{"formula": "cubic indium(III) phosphide", "sg": "F-43m", "case": "biaxial ε∥ = +1%, (001) plane", "experimental value": "InP (F-43m): highest zone-centre phonon 304 cm⁻¹ (at room temperature, by Raman scattering, on a single crystal)", "xc": "GFN1-xTB (tight binding)", "remark": "without LO-TO splitting", "highest Γ-point phonon frequency [1/cm]": 329}
{"formula": "SrMg₂CO", "sg": "P3m1", "xc": "SevenNet-l3i5 (machine-learned potential)", "remark": "without LO-TO splitting", "highest Γ-point phonon frequency [1/cm]": 555}
{"formula": "B1 magnesia", "case": "biaxial ε∥ = +3%, (111) plane", "experimental value": "unstrained MgO (rocksalt, Fm-3m): highest zone-centre phonon 396 cm⁻¹ (single crystal, 300 K, infrared spectroscopic ellipsometry)", "xc": "r2SCAN", "remark": "without LO-TO splitting", "highest Γ-point phonon frequency [1/cm]": 351}
{"formula": "PdCo₃Si₄", "sg": "R3", "xc": "GFN1-xTB (tight binding)", "remark": "without LO-TO splitting", "highest Γ-point phonon frequency [1/cm]": 380}
{"formula": "TiSiO4", "sg": "Cmmm", "case": "-1.5% biaxial strain in the (010) plane", "xc": "PBE", "remark": "without LO-TO splitting", "highest Γ-point phonon frequency [1/cm]": 860}
{"formula": "LuScInN₃", "sg": "Imm2", "xc": "PET-OMAD-S (machine-learned potential)", "remark": "without LO-TO splitting", "highest Γ-point phonon frequency [1/cm]": 519}
{"formula": "Ni4InGaAl2", "sg": "Pmmm", "xc": "PBE", "remark": "without LO-TO splitting", "highest Γ-point phonon frequency [1/cm]": 334}
{"formula": "Sc4Ga3AlN8", "sg": "P3m1", "xc": "PET-OMat-S (machine-learned potential)", "remark": "without LO-TO splitting", "highest Γ-point phonon frequency [1/cm]": 717}
{"formula": "Pb₅Ge₇", "sg": "P3", "xc": "PET-OMAD-S (machine-learned potential)", "remark": "without LO-TO splitting", "highest Γ-point phonon frequency [1/cm]": 230}
{"formula": "diamond-cubic Ge", "sg": "Fd-3m", "experimental value": "highest zone-centre phonon 301 cm⁻¹ (Raman spectroscopy)", "xc": "LDA", "remark": "without LO-TO splitting", "highest Γ-point phonon frequency [1/cm]": 289}
{"formula": "AgS", "sg": "F-43m", "xc": "PBE", "remark": "without LO-TO splitting", "highest Γ-point phonon frequency [1/cm]": 193}
{"formula": "silicon carbide (SiC)", "sg": "Pnnm", "experimental value": "SiC (3C (zinc blende), F-43m): highest zone-centre phonon 797.5 cm⁻¹ (292 K, FTIR reflectance)", "xc": "PBEsol", "remark": "without LO-TO splitting", "highest Γ-point phonon frequency [1/cm]": 946}
{"formula": "delafossite silver indium oxide", "sg": "R-3m", "experimental value": "highest zone-centre phonon 614 cm⁻¹ (3-layer polytype, powder, Raman)", "xc": "r2SCAN", "remark": "without LO-TO splitting", "highest Γ-point phonon frequency [1/cm]": 610}
{"formula": "tetragonal cuprous sulfide", "case": "-0.5% axial strain in the [110] direction", "xc": "PET-OMat-S (machine-learned potential)", "remark": "without LO-TO splitting", "highest Γ-point phonon frequency [1/cm]": 311}
{"formula": "HfTi2SiO8", "sg": "P2/m", "xc": "SevenNet-l3i5 (machine-learned potential)", "remark": "without LO-TO splitting", "highest Γ-point phonon frequency [1/cm]": 815}
{"formula": "nickeline (nickel arsenide)", "xc": "PBE", "remark": "without LO-TO splitting", "highest Γ-point phonon frequency [1/cm]": 283}